First-principles data

At the HISS level, UPdSn (P6/mmm) shows a calculated band-gap energy of 0.00 eV. Experiment gives UPdSn (GaGeLi type, P63mc) a band gap of 0 eV (a metal, no gap).
According to r2SCAN meta-GGA, Co₃Fe (Pmmn) (remark: doubtful: it includes the strain energy of another functional's geometry) has a ΔEf of 0.05 eV/atom.
According to DFT (PBEsol), Mg2ZrAu2Ga2 (R-3m) has an average volume per atom of 18.4 Å3/atom.
At the rMS-RPBEl level, C₅H₅NO₃S (P2₁/c) (P = 6 GPa) (remark: doubtful) shows a hole effective mass (harmonic mean over directions) of 5.516 m₀.
At the r2SCAN+rVV10 level, Mo₂PtS₆ (P3̄m1) shows a density ρ of 5.788 g/cm^3, an average nearest-neighbor distance of 2.410 Å, a lattice parameter along the a axis of 3.353 Å, a lattice parameter c of 17.07 Å and an average Mo-site bond length (6 nearest neighbors) of 2.437 Å.
At the DFT (PBEsol) level, HfSnSi₂O₈ (I4̄m2) shows a C13 of 148.2 GPa, a C33 of 463.2 GPa, a C44 of 98.92 GPa, a Poisson's ratio (Hill) of 0.300, a polycrystalline longitudinal sound velocity of 7.507 km s⁻¹ and a shear sound speed (polycrystalline) of 4.010 km s⁻¹.
According to HISS, Ta₃Ti₃Ir₂ (R32) has an average volume per atom of 16.0 Å3/atom.
According to SevenNet-0 (machine-learned potential), NaReF₆ (Fm3̄m) has a Hill-averaged shear modulus GH of 9.19 GPa, a Young's modulus (Voigt–Reuss–Hill average) of 24.64 GPa, a C11 of 49.61 GPa, a C12 of 13.95 GPa, a C44 of 5.69 GPa and a Poisson's ratio (Hill) of 0.341.
According to HSE06 hybrid DFT, HfO2 (P42/nmc) (remark: doubtful: two programs disagree under PBEsol) has an average nearest-neighbor distance of 2.053 Å, a shortest O nearest-neighbour distance of 2.053 Å and a maximum first-shell bond length around oxygen of 2.053 Å.
At the DFT (PBEsol) level, Ge2ZnS2Te (P-3m1) shows a ΔEf of -0.24 eV/atom.
At the PET-MAD-S 1.6 (machine-learned potential) level, Mg₃Y₃RhAgAu (P6̄) shows a compression modulus of 65 GPa.
At the r2SCAN+D3(BJ)-ATM level, CH₈AsN₃O₄ (P2₁/c) shows a calculated band-gap energy of 4.65 eV.
According to HSE06+D3, C₆H₈O₅ (P2/c) (P = 2 GPa) has an average volume per atom of 7.6 Å3/atom. Experimentally, C6H8O5 (P2/c) at ambient pressure has a volume of 8.54 Å³/atom (203 K, diffraction).
At the PET-MAD-S 1.6 (machine-learned potential) level, Ta₄Ge₃P (R3̄m) shows a C44 of 87.47 GPa, a Poisson's ratio (Hill) of 0.353, a polycrystalline longitudinal sound velocity of 4.245 km s⁻¹, a shear sound speed (polycrystalline) of 2.025 km s⁻¹ and a Debye temperature from elastic constants of 262.1 K.
At the HSE06+D3(BJ) level, C₈H₂₄Cl₂AuN₄O₈ (P1̄) shows a density of electronic states g(E) within roughly 0.4 eV on either side of the Fermi level of 0.060 states/eV per atom.
According to WC, CsCl-type UBi has a density of electronic states g(E) within roughly 0.2 eV on either side of the Fermi level of 2.285 states/eV per atom, an avg. Fermi velocity vF of 1.120 10⁵ m/s, a spin polarization near the Fermi level of 81.61 % and a largest atomic spin magnetic moment of 2.397 μB. In the lab, UBi (Fm-3m) shows an ordered moment of 3 μB (for U, neutron diffraction).
According to DFT (PBEsol), Sr₂ZrTaO₆ (Fm3̄m) has a compression modulus of 180 GPa.
According to r2SCAN meta-GGA, MgRhZn₂O₆ (R3) (P = 5 GPa) has an average volume per atom of 10.0 Å3/atom.
According to DFT (PBEsol), SrPdCuGe₂ (I4̄m2) has an average volume per atom of 18.8 Å3/atom.
At the DFT (PBEsol) level, KLaHfTiO6 (F-43m) shows an average volume per atom of 12.7 Å3/atom.
At the rev-vdW-DF2 level, LuCu₃P₂ (P3̄m1) shows an average volume per atom of 14.5 Å3/atom.
At the MS1 level, MnAl₂Ge (Cmcm) (spins antiparallel between neighbouring (100) planes) shows a density of electronic states g(E) within roughly 0.4 eV on either side of the Fermi level of 0.266 states/eV per atom, a largest atomic spin magnetic moment of 1.635 μB and a total energy relative to the ferromagnetically initialized calculation of -48.03 meV per Mn atom.
At the r2SCAN meta-GGA level, NaCdSi (P4/nmm) shows an average volume per atom of 22.9 Å3/atom.
At the rVV10 level, C₅Cl₃BrOS (P2₁/c) (remark: doubtful) shows a hole effective mass (harmonic mean over directions) of 4.750 m₀.
At the HSE06 hybrid DFT level, CaFeOTe (P21/m) (-1% biaxial strain in the (001) plane) shows a largest atomic spin magnetic moment of 3.528 μB.
According to HSE06 hybrid DFT, Ba2LaIrO6 (C2/m) (-0.5% biaxial strain in the (001) plane) has a largest atomic spin magnetic moment of 1.293 μB.
According to DFT (PBEsol), MgFePd6 (P4/mmm) (-2% biaxial strain in the (001) plane) has a net spin moment of 0.50 μB per atom.
According to DFT (PBEsol), Ir3CuN (Pm-3m) has an average volume per atom of 12.9 Å3/atom.
According to DFT (PBEsol), Zn2Si2P3Sb (C2) (on the lattice of Zn2Si2As3Sb) has a compression modulus of 49 GPa.
At the DFT-LDA level, ScSnN₂ (P4/mmm) shows a density of electronic states g(E) within roughly 0.2 eV on either side of the Fermi level of 0.301 states/eV per atom and an avg. Fermi velocity vF of 7.240 10⁵ m/s.
According to DFT-LDA, ordered MnIn₀.₅Al₀.₅ (P4/mmm) (remark: doubtful: the cells may differ in a second way, such as a distortion that only some of them made, so their differences needn't come from the stated change) has a largest atomic spin magnetic moment of 2.699 μB.
At the r2SCANh level, KYIn₂I₆ (R3) shows a calculated band-gap energy of 3.43 eV.